Simulation summary

* VIrPd in P63/mmc, hexagonal: r²SCAN average volume per atom 14.0 Å³ per atom
* Ba2AlTaO6 in Fm-3m, cubic, at 2 gigapascals: DFT-LDA average volume per atom 12.1 Å³ per atom
* Ir3PtAl4 in P4/mmm, tetragonal: PET-OMAD-S (machine-learned potential) average volume per atom 13.7 Å³ per atom
* MgO in R3m, rhombohedral: rigid-ion Morse (force field) average volume per atom 12.1 Å³ per atom [experimental value: MgO (Fm-3m): volume = 9.34 Å³/atom (diffraction)]
* BaCuSn in Imm2, orthorhombic: PET-OMat-S (machine-learned potential) average volume per atom 28.5 Å³ per atom
* InGa5AlSb7 in R3m: PET-MAD-S 1.6 (machine-learned potential) average volume per atom 29.8 Å³ per atom
* In5N3As2 in C2, monoclinic: r2SCAN+SOC average volume per atom 19.8 Å³ per atom
* B5N3PAs in Imm2, orthorhombic, at 6 gigapascals: r²SCAN average volume per atom 8.2 Å³ per atom
* TiCoPtCu in F-43m, cubic: GGA-PBEsol average volume per atom 12.9 Å³ per atom
* Ni2GeSi in Pmn21: SCAN average volume per atom 12.4 Å³ per atom
* MgZn2Te3 in Imm2: r²SCAN average volume per atom 30.3 Å³ per atom
* PbSnSSe in P2/m, monoclinic, -0.5% [100] uniaxial strain: r2SCAN+rVV10 average volume per atom 26.5 Å³ per atom
* Y2H2SeS3 in Pm, monoclinic, -1.5% [010] uniaxial strain: r2SCAN+D3(BJ) average volume per atom 21.7 Å³ per atom
* ZrPd2O6 in P-31m, trigonal, -1% [1-100] uniaxial strain: GGA-PBEsol average volume per atom 11.2 Å³ per atom
* Sc5FePo6 in P-31m, trigonal: HSE (remark: not the ground state) average volume per atom 27.8 Å³ per atom
* MgIn2SiO6 in R-3, rhombohedral: GGA-PBEsol average volume per atom 10.3 Å³ per atom